MgO in P4₂/mnm was studied in rSCAN, where its theoretical minimum vertical band gap equals 4.069 eV. Measurements on MgO (Fm-3m) find a band gap of 8.0 eV (probably optical gap).
BiMgBaF in P4/nmm was studied in HSE06, where its theoretical minimum vertical band gap equals 1.541 eV. In experiments on it, the band gap is 0.9 eV (LaOAgS-type (1111) tetragonal, powder, diffuse reflectance).
Within HSE06, SnPb₂S₂Te in P3̄m1 (-1.2% [0001] uniaxial strain) is found to have a theoretical minimum vertical band gap of 0.552 eV, an E(ε) − E(0) of 0.660 meV/atom and an axial stress under uniaxial loading (tensile positive) of -0.601 GPa.
Within CAM-B3LYP, NaYF4 in P4/mmm is found to have a theoretical minimum vertical band gap of 12.62 eV.
Within HSE06+D3, Br₃F in Cmc2₁ (at 2 GPa) is found to have a theoretical minimum vertical band gap of 2.987 eV.
Within HSE06, Pb₂MgS₂Se in Immm is found to have a theoretical minimum vertical band gap of 1.860 eV.
BiLi₂Rb₄Sb in Amm2 (-3% [001] uniaxial strain) was studied in GW (G₀W₀@r2SCAN), where its theoretical minimum vertical band gap equals 1.551 eV.
PbRhTiLi in F4̄3m (+1% [001] uniaxial strain) was studied in r²SCAN, where its theoretical minimum vertical band gap equals 1.519 eV.
SnIrNb in F4̄3m was studied in HSE12s, where its theoretical minimum vertical band gap equals 1.862 eV.
ZnSe in P6₃mc was studied in HSE06, where its theoretical minimum vertical band gap equals 2.450 eV. In experiments on ZnSe (F-43m), the band gap is 2.7 eV (bulk).
AuYO₂ in R3̄m was studied in HSE06, where its theoretical minimum vertical band gap equals 3.667 eV.
Within SCAN0, BaF₂ in P6̄2m is found to have a theoretical minimum vertical band gap of 9.567 eV. As measured, BaF2 (Fm-3m) has a smallest direct gap of 11.0 eV (far-UV reflectance).